formula	symmetry	system	method	remark	calculated direct band gap [eV]	observed
Sc2S3 (scandium sulfide)	C2/c, No. 15	(010) surface plane, film thickness 16.3 Å	DFT-HSE06	-	2.225	bulk Sc2S3 (Fddd): band gap 2.53 eV (powder, diffuse reflection spectroscopy)
Cs4PtO4 (cesium platinum oxide)	C2/m, No. 12	(010) surface plane, film thickness 6.6 Å	DFT-r2SCAN	doubtful: the gap is so narrow that the bands may be crossed or inverted	0.143	-
Bi1 Na3 Sb2 Sr3	-	film with its surfaces parallel to the (10-10) planes, ≈14-Å-thick layer with the outermost Sr substituted by Ba, indices in the ordered crystal's lattice basis	HISS	-	1.012	-
LaTaO4 (lanthanum tantalum oxide)	I41/a, No. 88	(101) surface plane, film thickness 9.7 Å	HSEsol	-	5.448	-